DFT results

We ran HSE06 on monoclinic ZrCu$_{2}$Rb$_{2}$S$_{4}$ (C2/m, monoclinic) and found that its formation energy is -1.23 eV/atom.
When cubic ZnCH$_{2}$F$_{4}$ (F$\bar{4}$3m, cubic) is calculated with r2SCAN, the formation energy is -1.57 eV/atom.
When tetragonal Zn$_{4}$Th (I4/mmm, tetragonal) is calculated with r²SCAN+rVV10, the formation energy is -0.33 eV/atom.
When rhombohedral Ca$_{3}$GeTe$_{4}$ (R3m, rhombohedral) is calculated with rev-vdW-DF2, the formation energy is -1.29 eV/atom.
We ran r²SCAN+rVV10 on orthorhombic CaBr$_{2}$·H$_{2}$O (Imm2, orthorhombic) and found that its formation energy is -1.71 eV/atom.
We ran r2SCAN on trigonal Ir$_{6}$GeP$_{2}$ (P$\bar{3}$m1, trigonal) and found that its formation energy is -0.34 eV/atom.
When cubic Ac$_{3}$Ra (Pm$\bar{3}$m, cubic) is calculated with PBEsol, the formation energy is 0.11 eV/atom.
We ran r2SCAN on hexagonal Tl$_{5}$Li$_{3}$Sb (P6$_{3}$/mcm, hexagonal) and found that its formation energy is -0.15 eV/atom.
We ran r²SCAN+rVV10 on TaS3 (P21/m) and found that its formation energy is -0.92 eV/atom.
We ran r2SCAN on trigonal CuNiLi$_{5}$Si$_{2}$ (P3m1, trigonal) and found that its formation energy is -0.26 eV/atom.
When orthorhombic PdTh (Cmcm, orthorhombic) is calculated with r2SCAN, the formation energy is -0.76 eV/atom.
We ran r²SCAN+rVV10 on hexagonal Ga$_{2}$Y (P6/mmm, hexagonal) and found that its formation energy is -0.79 eV/atom. Measurements on it find a formation enthalpy of -204 kJ/mol, or -0.706 eV per atom (give or take 0.024, by direct synthesis calorimetry).
When Ba2PtS3 (Immm) is calculated with r²SCAN+rVV10, the formation energy is -1.72 eV/atom.
When Sc3Ni2As3 (Imm2) is calculated with r²SCAN+rVV10, the formation energy is -1.21 eV/atom.
We ran r2SCAN on orthorhombic PtSc$_{2}$ (Pnma, orthorhombic) and found that its formation energy is -1.05 eV/atom.
When hexagonal Cu$_{2}$Sr (P6/mmm, hexagonal) is calculated with r²SCAN+rVV10, the formation energy is -0.01 eV/atom.
We ran r2SCAN on Sn2O3 (R-3) and found that its formation energy is -1.62 eV/atom.
When La2ThO4Te (P4/mmm) is calculated with HSE06, the formation energy is -3.49 eV/atom.
We ran r2SCAN on tetragonal ZnHg$_{2}$Pt$_{3}$ (P4/mmm, tetragonal) and found that its formation energy is -0.22 eV/atom.
We ran r²SCAN+rVV10 on triclinic Hf$_{2}$Te$_{4}$O$_{11}$Cl$_{2}$ (P$\bar{1}$, triclinic) and found that its formation energy is -1.98 eV/atom.
We ran r2SCAN on WC-type zirconium monosulfide (P$\bar{6}$m2, hexagonal) and found that its formation energy is -1.86 eV/atom.
When hexagonal Pb$_{3}$Tl$_{4}$Hg$_{3}$ (P6$_{3}$mc, hexagonal) is calculated with r2SCAN, the formation energy is 0.02 eV/atom.
When tetragonal HgBa$_{2}$TeO$_{6}$ (I4/m, tetragonal) is calculated with r²SCAN+rVV10, the formation energy is -2.01 eV/atom.
When tetragonal CuNaF$_{4}$ (I4/mcm, tetragonal) is calculated with r2SCAN, the formation energy is -2.12 eV/atom.
When hexagonal germanium(II) sulfide (GeS) (P6$_{3}$mc, hexagonal) is calculated with r2SCAN, the formation energy is -0.20 eV/atom. When GeS (orthorhombic, Pnma) is measured, the formation enthalpy is -69 kJ/mol.
When orthorhombic SbI$_{2}$F (Imm2, orthorhombic) is calculated with rev-vdW-DF2, the formation energy is -0.96 eV/atom.
We ran r²SCAN+rVV10 on orthorhombic RuNa$_{2}$ONBr$_{5}$ (Pmn2$_{1}$, orthorhombic) and found that its formation energy is -0.94 eV/atom.
We ran PBEsol on HfNb2C3 (P-3m1) and found that its formation energy is -0.76 eV/atom.
We ran r2SCAN on rhabdophane-type samarium orthophosphate and found that its formation energy is -3.24 eV/atom. Measurements on SmPO4 (monazite, P21/c) find a formation enthalpy of -1966 kJ/mol (powder, 298.15 K, high temperature drop solution calorimetry).
When monoclinic potassium bisulfide (KHS) (P2$_{1}$/m, monoclinic) is calculated with r²SCAN+rVV10, the formation energy is -0.92 eV/atom. When KHS (R-3m) is measured, the formation enthalpy is -0.912 eV/atom.
When hexagonal SnAlBa (P$\bar{6}$m2, hexagonal) is calculated with r2SCAN, the formation energy is -0.56 eV/atom.
When Li3Sn (Fm-3m) is calculated with r2SCAN, the formation energy is -0.42 eV/atom.